Simulation summary

| formula | space group | functional | result | experiment |
|---|---|---|---|---|
| cubic Ca3 Cd1 F8 | #221 | r²SCAN | density 3.966 g/cm³; mean distance to the nearest neighbour 2.354 Å; lattice constant a 5.440 Å; mean distance from Ca to its 8 nearest neighbours 2.357 Å; mean distance from Cd to its 8 nearest neighbours 2.353 Å | - |
| hexagonal Hf1 O4 Si1 | #186 | HSE | density 3.265 g/cm³; mean distance to the nearest neighbour 1.670 Å; lattice constant a 5.800 Å; lattice constant c 9.448 Å; mean distance from the Hf site to its 4 nearest neighbours 1.931 Å | Hf1 O4 Si1 (phase not stated): density = 6.97 g/cm³ |
| Ta6ZnGa2Al3 | C2 | r²SCAN | density 11.66 g/cm³; mean distance to the nearest neighbour 2.628 Å; lattice constant a 8.897 Å; lattice constant b 10.44 Å; lattice constant c 5.142 Å; β of the conventional cell 125.2 ° | - |
| monoclinic F1 O3 Se1 Tl1 | #11 | r²SCAN | density 5.981 g/cm³; mean distance to the nearest neighbour 1.875 Å; lattice constant a 4.448 Å; lattice constant b 7.077 Å; lattice constant c 6.273 Å; β of the conventional cell 99.86 ° | - |
| monoclinic As3 In4 P1 | #8 | r²SCAN | density 5.342 g/cm³; mean distance to the nearest neighbour 2.604 Å; lattice constant a 15.88 Å; lattice constant b 4.275 Å; lattice constant c 7.403 Å; β of the conventional cell 117.8 ° | - |
| hexagonal C2 Hf4 Sn1 Zn1 | #187 | GGA-PBEsol | density 11.61 g/cm³; mean distance to the nearest neighbour 2.439 Å; lattice constant a 3.273 Å; lattice constant c 14.21 Å; mean distance from the C site to its 6 nearest neighbours 2.255 Å | - |
| α-ZrSi | Pnma | r²SCAN | density 5.609 g/cm³; mean distance to the nearest neighbour 2.601 Å; lattice constant a 7.007 Å; lattice constant b 3.794 Å; lattice constant c 5.314 Å; shortest distance from Zr to another atom 2.739 Å | density = 5.65 g/cm³ (FeB type, x-ray), a = 6.993, b = 3.784, c = 5.3 Å (powder, Debye-Scherrer XRD, on the paper's own axes) |
| orthorhombic Al1 As3 In2 | #36 | r²SCAN | density 5.045 g/cm³; mean distance to the nearest neighbour 2.516 Å; lattice constant a 12.60 Å; lattice constant b 7.280 Å; lattice constant c 6.907 Å; mean distance from the As site to its first shell of neighbours 2.460 Å | - |
| hexagonal C1 Sn5 | #187 | r²SCAN | density 5.869 g/cm³; mean distance to the nearest neighbour 2.531 Å; lattice constant a 4.268 Å; lattice constant c 21.73 Å; mean distance from the Sn site to its first shell of neighbours 2.697 Å | - |
| orthorhombic O3 P2 | #43 | GGA-PBEsol | density 2.025 g/cm³; mean distance to the nearest neighbour 1.646 Å; lattice constant a 5.208 Å; lattice constant b 16.59 Å; lattice constant c 8.351 Å; mean distance from the P site to its 3 nearest neighbours 1.650 Å | O3 P2 (monoclinic, P21/m): density = 2.135 g/cm³ |
| ScYO3 | P21/m | r²SCAN | density 4.320 g/cm³; mean distance to the nearest neighbour 2.074 Å; lattice constant a 5.179 Å; lattice constant b 3.413 Å; lattice constant c 7.914 Å; β of the conventional cell 92.24 ° | ScYO3 (perovskite, Pnma): density = 4.931 g/cm³ (from unit-cell volume) |
| cubic Pt3 Si1 | #221 | r²SCAN | density 17.44 g/cm³; mean distance to the nearest neighbour 2.744 Å; lattice constant a 3.880 Å; mean distance from the Pt site to its 12 nearest neighbours 2.744 Å | Pt3 Si1 (α, low-temperature, GePt3 type, C2/m): density = 17.56 g/cm³; Pt3 Si1 (Pm-3m): a = 3.88 Å (nanostructure, electron diffraction and microdiffraction) |